Simulation summary

MACE-MPA-0 (machine-learned potential) predicts that AlTi$_3$In$_3$As$_7$ [#160] has a polycrystalline shear modulus in the Voigt-Reuss-Hill approximation of 8.31 GPa, a Hill Young's modulus E$_H$ of 23.59 GPa, a C$_{11}$ of 71.19 GPa, a C$_{12}$ of 54.37 GPa, a C$_{13}$ of 32.82 GPa and a C$_{33}$ of 63.43 GPa.

PET-MAD-S 1.6 (machine-learned potential) predicts that RhZrP [#216] has a cell volume per atom of 18.0 Å3/atom.

r²SCAN gives Ti3Mo2Pd [P4/mmm] a bulk resistivity × MFP, c direction of 13.70 10⁻¹⁶ Ω m².

vdW-DF3-opt1 gives BiGa$_2$Sr [#123] (remark: doubtful) a mean Fermi velocity ⟨v$_F$⟩ of 5.766 10⁵ m/s.

PBEsol predicts that Nb$_2$Sc$_5$O$_{12}$ [#12] (on the lattice of La5Nb2O12) has a lowest Γ-point phonon frequency excluding acoustic modes (imaginary reported as negative) of -95.80 cm-1.

AM05 gives InTl$_2$KF$_4$ [#6] (remark: doubtful: the cell and its end members may not have kept one structure) an E$_{mix}$ (ref. KTl$_3$F$_4$ and KIn$_3$F$_4$, both Pm) of -5.044 meV per atom.

r²SCAN-L predicts that Mg3SnS4 [P4/mmm] has a computed VBM–CBM gap of 0.00 eV.

HSE06 gives B$_3$NP$_2$ [#44] a computed VBM–CBM gap of 1.58 eV.

PET-OMAD-S (machine-learned potential) gives NiAs-type BaO (started as P63/mmc) a θ$_D$ from the mean sound velocity of 258.7 K. Experimentally, BaO (rock salt, Fm-3m) has a Debye temperature of 290.9 K (298 K, from elastic constants, Hill average of single-crystal elastic constants, ultrasonic pulse).

HSE06 predicts that M-type TaLuO$_4$ [#15] (-0.5% uniaxial strain along [001]) has a computed VBM–CBM gap of 5.75 eV.

SG4 gives TlIrZrMg [#216] (remark: without LO-TO splitting) a top zone-centre optical mode of 285 cm-1.

PBEsol+DMFT gives FeBa$_2$SbO$_6$ [#225] (remark: not the ground state) a maximum PM-phase persistent d-shell moment of 4.705 μB and a largest instantaneous d-shell magnetic moment of 4.733 μB.

M11-L predicts that Mo$_2$TiZrS$_8$ [#8] has a DOS within ~0.4 eV of E$_F$ of 0.538 states/eV per atom.

MACE-MPA-0 (machine-learned potential) predicts that In$_2$Cu$_3$ [#164] has an incompressibility of 80 GPa.

HISS gives HfSe2 [Pnma] a lowest Γ-point phonon frequency excluding acoustic modes (imaginary reported as negative) of 22.57 cm-1.

PBEsol predicts that antifluorite K$_2$Se has a cell volume per atom of 36.9 Å3/atom. In experiments on it, the volume is 37.69 Å³/atom (diffraction).

WC predicts that RuSe$_2$ [#136] has a lowest Γ-point phonon frequency excluding acoustic modes (imaginary reported as negative) of -65.51 cm-1.

r²SCAN+D3(BJ) gives AsOCl [#129] (on the lattice of SbOCl) a computed E$_g$^dir of 1.702 eV.

EAM (force field) predicts that NiAu8 [I4/mmm] has an incompressibility of 168 GPa.

HISS predicts that ordered TaAs$_{0.25}$P$_{1.75}$ [#1] has a cell volume per atom of 15.9 Å3/atom.

r²SCAN gives rock-salt YN [#225] a cell volume per atom of 14.7 Å3/atom. In experiments on YN (Fm-3m), the volume is 14.50 Å³/atom (diffraction).

HSE06 predicts that Sn$_3$HfZn$_4$O$_{12}$ [#2] (remark: doubtful: it includes the strain energy of another functional's geometry) has an E$_{mix}$ (ref. ZnHfO$_3$ and ZnSnO$_3$, both Pnma) of -0.433 meV per atom.

vdW-DF3-opt1 gives AlGa$_2$Mg$_4$Ba [#123] a cell volume per atom of 24.5 Å3/atom.

PET-OMat-S (machine-learned potential) gives Sc$_3$LuO$_6$ [#148] (remark: without LO-TO splitting) a top zone-centre optical mode of 620 cm-1.

LDA gives LiSrP [R-3m] (remark: doubtful: it includes the strain energy of another functional's geometry) a ΔH$_f$ of -0.92 eV/atom.

LDA gives B1 CdS (+1% biaxial strain in the (110) plane) a cell volume per atom of 19.7 Å3/atom. In the lab, unstrained CdS (F-43m) shows a volume of 24.81 Å³/atom (diffraction).

r²SCAN+D3(BJ) gives TeSePtS$_6$ [#8] a cell volume per atom of 22.1 Å3/atom.

r²SCAN gives ordered Ba$_{0.25}$Sr$_{0.75}$O [#221] a lowest Γ-point phonon frequency excluding acoustic modes (imaginary reported as negative) of 86.61 cm-1.

r²SCAN-L gives InPdHf$_2$ [#123] (on the lattice of Hf2CuIn) a DOS within ~0.2 eV of E$_F$ of 0.796 states/eV per atom and a mean Fermi velocity ⟨v$_F$⟩ of 3.775 10⁵ m/s.

HSE06 predicts that M-type TaYO$_4$ (+2% uniaxial strain along [100]) (remark: without LO-TO splitting) has a top zone-centre optical mode of 824 cm-1. In experiments on unstrained TaYO4 (C2/c), the highest zone-centre phonon is 825 cm⁻¹ (powder, Raman at room temperature).

revTPSS gives NiCuGe$_4$ [#166] a DOS within ~0.2 eV of E$_F$ of 0.363 states/eV per atom.

HSE06 gives D022 Al$_3$V (+1.6% uniaxial strain along [100]) a lowest Γ-point phonon frequency excluding acoustic modes (imaginary reported as negative) of 225.7 cm-1.